Calculated properties

crystal; symmetry; theory; net spin moment [μ_B/atom]; observed
Lu₃AlO₆; No. 148; HSE06; 0.0; -
Ag2CuRuO4; P2/m; r2SCAN+U; 0.0; -
Cs2V5O13; I4mm; r2SCAN; 0.0; -
Y₂NiMnO₆; No. 14; r2SCAN; 0.5; saturation moment per atom 0.497 μB (polycrystal, 5 K, magnetization up to 5 T)
KAuSn; Pnma; r2SCAN; 0.0; -
Nb₂InC MAX phase; -; r2SCAN; 0.0; -
AgZnInS3; Cm; r2SCAN+rVV10; 0.0; -
trirutile CoTa₂O₆; -; r2SCAN; 0.0; -
CuMn₂(PO₄)₃; No. 2; r2SCAN; 0.0; -
cubic double perovskite Ba₂MgWO₆; -; r2SCAN; 0.0; -
UN2; Fm-3m; r2SCAN; 0.0; -
MnPd₇; No. 225; r2SCAN; 0.8; -
Hf₂CdN; No. 194; r2SCAN; 0.0; -
La₃TiO; No. 221; r2SCAN+rVV10; 0.0; -
ZnSnAsP; No. 24; r2SCAN+rVV10; 0.0; -
Sc₃MgIr₂; No. 164; r2SCAN; 0.0; -